Simulation summary

compound & space group & system & functional & remark & result & experiment \\
\hline
TaCoAl2 & P4/mmm & - & OFR2 & doubtful: it includes the strain energy of another functional's geometry & E_form -0.4 eV per atom & - \\
RhTeBr & P3m1 & sheet, 4 layers & rVV10 & - & energy of cleavage 0.5 J m⁻² & - \\
ordered CaGa2Sn0.25Ge0.75 & #139 & - & OFR2 & - & calculated band gap Eg 0.0 eV & - \\
AgZnTe2 & - & (110)-oriented slab, about 9 Å thick, with S for the outermost Te & r²SCAN & doubtful: the cells may differ in a second way, such as a distortion that only some of them made, so their differences needn't come from the stated change & electronic density of states near the Fermi level (within about 0.2 eV) 0.541 states/eV per atom & - \\
ScIn2AlN4 & I-4 & (100) surface, 4.8 Å film & HSE06 & - & IP 4.7 eV & - \\
CaSnO3 & Cmcm & (110) surface, 12.0 Å film & r2SCAN+D3(BJ)-ATM & - & surface energy per unit area 1.9 J m⁻² & - \\
Pb3Hf2SnO9 & #156 & substitutional P on the O site (site 2 of 3), 1 in 18 & BLYP & - & calculated energy separation between the highest filled and lowest empty states 0.000 eV & - \\
Hf3Ti2W & #65 & - & r2SCAN+SOC & doubtful: the cell and its end members may not have kept one structure & energy relative to the composition-weighted average of Ti5W and Hf5W in their Cmmm forms 37.37 meV per atom & - \\
tetragonal zircon BiVO4 & - & - & HISS & - & calculated widest DOS gap near the Fermi level EF 4.377 eV; calculated energy separation between the highest filled and lowest empty states 4.377 eV & - \\
orthorhombic BaCu2Se2 & - & - & PBEsol & - & V/N 21 Å³/atom & volume 21.75 Å³/atom (diffraction) \\
PbSnO3(100) surface & #12 & 12.5 Å film & MVS & - & calculated direct gap Eg,dir 2.387 eV & bulk PbSnO3 (Fd-3m): band gap 2.8 eV (powder, UV-vis diffuse reflectance) \\
ordered PbS0.6Te0.4(010) surface & #166 & 4.3 Å film & HSE06 & - & calculated direct gap Eg,dir 1.942 eV & - \\
ordered Cd0.8Zn0.2Se0.2Te0.8 & #119 & - & optPBE-vdW & doubtful: it includes the strain energy of another functional's geometry & E_form -0.5 eV per atom & - \\
Pd3Pt3NiSn & #38 & - & r²SCAN & doubtful: the average over energy may be far from the value at the Fermi level itself, and can even change the other way & electronic density of states near the Fermi level (within about 0.4 eV) 1.219 states/eV per atom & - \\
Ta2MoCo(110) surface & #123 & 4.5 Å film & PBEsol+DMFT & - & largest paramagnetic-state d-shell local moment at long times 0.190 μB; largest unscreened (instantaneous) d-shell local moment 1.737 μB; mass enhancement factor 1.159 & - \\
CaYSeS & #160 & neutral Ca on the Y site, 28-atom cell & PBEsol & - & electronic density of states near the Fermi level (within about 0.4 eV) 0.321 states/eV per atom & - \\
CrPd14Ag & P4/mmm & In substituting for Pd (site 1 of 5), 1 in 28 & HSE06 & doubtful & net spin magnetic moment per cell 1.141 μB & - \\
Ni2Ge & P63/mmc & Zn substituting for Ge, 1 in 12 & r²SCAN & - & electronic density of states near the Fermi level (within about 0.4 eV) 0.552 states/eV per atom & - \\
Ag2Cu7(11-20) surface & #148 & 6.8 Å film & PET-OMat-S (machine-learned potential) & - & surface energy per unit area 1.3 J m⁻² & - \\
Zr5S2 & #2 & - & HSE12s & - & electronic density of states near the Fermi level (within about 0.4 eV) 0.541 states/eV per atom & - \\
GaAlBP3 & #156 & - & M08-SO & - & calculated widest DOS gap near the Fermi level EF 3.635 eV; calculated energy separation between the highest filled and lowest empty states 3.635 eV & - \\
Ag2PdSnF8 & P-1 & (110) surface, 7.5 Å film & HSE06 & - & calculated band gap Eg 3.1 eV & - \\
ordered SnS0.5Se1.5 & #156 & neutral Sn on the S site (site 1 of 2), 36-atom cell, from the pure elements & LDA & doubtful: it includes the strain energy of another functional's geometry & energy of formation 1.3 eV & - \\
Cu2PSe4(101) surface & #121 & 14.5 Å film & LDA & - & work function φ 5.4 eV & - \\
molybdenite (MoS2) & #194 & substitutional La on the Mo site, 1 in 8 & HLE16 & - & largest atomic spin magnetic moment 1.012 μB & - \\
CdGa4Sb4Se & #8 & substitutional I on the Se site, 1 in 4 & r²SCAN & - & cell parameter a 7.560 Å; length of lattice vector b 4.392 Å; lattice parameter c 18.00 Å; mean dopant–neighbour distance over the 4 closest atoms 2.997 Å; change in average atomic volume 2.540 % & - \\
NiPbF6 & #148 & substitutional Bi on the Pb site, 1 in 4 & r2SCAN+rVV10 & - & calculated widest DOS gap near the Fermi level EF 1.067 eV; calculated energy separation between the highest filled and lowest empty states 0.000 eV & - \\
ordered Mg0.5Zn0.5Sc(110) surface & #225 & 9.7 Å film & BEEF-vdW & - & electronic density of states near the Fermi level (within about 0.2 eV) 1.160 states/eV per atom & - \\
TaTe2 & #8 & - & rev-vdW-DF2 & - & electronic density of states near the Fermi level (within about 0.4 eV) 0.629 states/eV per atom & - \\
Sr3SeTe2(010) surface & #71 & 13.0 Å film & HSE06 & - & surface energy per unit area 0.3 J m⁻² & - \\
Nb3Ru5B2 & #127 & substitutional Cl on the B site, 1 in 8 & r2SCAN+D3(BJ) & - & electronic density of states near the Fermi level (within about 0.4 eV) 0.378 states/eV per atom & - \\
LaY5As6(010) surface & #12 & 18.5 Å film & PBEsol & - & electronic density of states near the Fermi level (within about 0.2 eV) 0.233 states/eV per atom & - \\